Calculated properties

## delta-TiH2, -3% isotropic strain within the (001) plane
DFT-r2SCAN results
ρab (phonon-limited, 300 K): 19.70 μΩ-cm
phonon-induced electrical resistivity in the c direction at 300 K: 24.40 μΩ-cm
λ: 0.225
average distance an electron travels between collisions at 300 K: 8.819 nm
experimental value: unstrained TiH2 (Fm-3m): resistivity 71 μΩ cm (polycrystal, 298 K, AC impedance at 10 Hz)

## AlAg (P-3m1, trigonal)
DFT-PBEsol results
remark: without LO-TO splitting
ω_max(Γ): 332 cm^-1

## BiH3 (Pm-3m, cubic)
MS2 results
remark: doubtful: it includes the strain energy of another functional's geometry
ΔHf: 0.49 eV atom⁻¹

## D022 Al3Ti, P = 9 GPa
EAM (force field) results
remark: doubtful: it relaxed to a cell whose proportions differ from the given one's by over 8%
min. optical phonon freq. at Γ (imag. as negative): 246.8 cm^-1

## In2GaP3 (I-4m2)
DFT-PBEsol results
theoretical density: 4.612 g/cc
mean nearest-neighbor separation: 2.460 angstrom
lattice constant a: 4.046 angstrom
cell length c: 17.26 angstrom
average distance from the Ga site to its 4 nearest neighbors: 2.396 angstrom

## wurtzite BP (P63mc, hexagonal)
rSCAN results
calculated band-gap energy: 1.21 eV
experimental value: BP (F-43m): band gap 2.0 eV (298 K)

## cubic BAs (F-43m), -0.75% uniaxial strain along [110]
GFN1-xTB (tight binding) results
average volume per atom: 13.0 Å^3/atom
experimental value: unstrained BAs (F-43m): volume 13.63 Å³/atom (diffraction)

## SnSiO4 (I41/a, tetragonal)
DFT-PBE results
calculated min. direct gap: 1.817 eV

## NbTaGe (P3m1, trigonal)
DFT-PBEsol results
second-order elastic constant C13: 148.9 GPa
second-order elastic constant C33: 263.7 GPa
second-order elastic constant C44: 77.91 GPa
orientationally averaged unscreened plasma frequency: 4.724 eV
Drude ħω_p (ab-plane component): 4.713 eV
intraband plasma energy for polarisation parallel to the c axis: 4.747 eV

## diamond cubic Sn
DFT-PBEsol results
average volume per atom: 34.9 Å^3/atom
experimental value: volume 34.19 Å³/atom (diffraction)

## HgBeS2 (P3m1, trigonal)
DFT-PBEsol results
ΔHf: -0.49 eV atom⁻¹

## MgY (Pm-3m, cubic), fixed YZn cell
DFT-PBEsol results
remark: without LO-TO splitting
ω_max(Γ): 288 cm^-1

## AlB2N2P (P3m1), -0.75% biaxial strain in the (0001) plane
PET-OMat-S (machine-learned potential) results
average volume per atom: 9.5 Å^3/atom

## stishovite (SiO2) (P42/mnm, tetragonal)
PBEsol on HSE06 bands with spin–orbit coupling results
spherically averaged electron mobility μn (300 K): 374.2 cm²/Vs
μn (⊥ c, T = 300 K): 341.2 cm²/Vs
electron mobility parallel to c at 300 K: 440.3 cm²/Vs
experimental value: SiO2 (amorphous): electron mobility 21 cm²/(V s) (drift mobility, low-field, fused quartz); SiO2 (amorphous, vitreous): electron mobility 20 cm²/(V s) (approximate value)

## MAX-phase InZr2N
DFT-PBE results
D(E) averaged from about 0.2 eV below to about 0.2 eV above EF: 0.417 states/eV per atom

## NaCl-type SrSe
HSE06@PBE results
calculated band-gap energy: 3.09 eV
experimental value: band gap 3.81 eV (NaCl type, single crystal, 2 K, indirect, X conduction band to Gamma valence band)

## AlGaP2 (P-4m2, tetragonal), +3.6% isotropic strain within the (110) plane
DFT-PBE results
me*: 0.34 m₀

## Co2RhTa (P4/mmm, tetragonal)
RPBE results
ΔHf: -0.29 eV atom⁻¹

## RuNiGe2 (P4/mmm)
PET-OMat-S (machine-learned potential) results
average volume per atom: 13.5 Å^3/atom

## CaC2 (I4/mmm, tetragonal), P = 5 GPa
DFT-PBEsol results
relative volume variation: -7.016 %

## rutile MgF2 (P42/mnm), at 4 GPa
DFT-PBEsol results
remark: without LO-TO splitting
ω_max(Γ): 529 cm^-1
experimental value: MgF2 (rutile, P42/mnm) at ambient pressure: highest zone-centre phonon 511.2 cm⁻¹ (single crystal, 300 K, Raman spectroscopy)

## rock-salt CsCl (Fm-3m, cubic)
DFT (LDA) results
average volume per atom: 38.3 Å^3/atom
experimental value: volume 43.24 Å³/atom (diffraction)

## antifluorite Na2Se
DFT-PBEsol results
me*: 0.23 m₀

## beta-brass (ZnCu) (Pm-3m, cubic), P = 4 GPa
PBE+D3 results
calculated band-gap energy: 0.00 eV
experimental value: ZnCu (Pm-3m) at ambient pressure: band gap 0 eV (metallic, no gap)